First-principles data

Crystal	Space group	Method	Mean atomic volume [Å^3/atom]	experimental value
thallium indium diselenide (TlInSe2)	R-3m	r2SCAN+rVV10	26.7	TlInSe2 (I4/mcm): volume 27.90 Å³/atom (diffraction)
Co2Lu3Mg	P4/mmm	r2SCAN meta-GGA	20.7	-
Mn3Al2B2	Cmmm	r2SCAN meta-GGA	10.9	-
MgBeSe2	Pna21	r2SCAN meta-GGA	21.4	-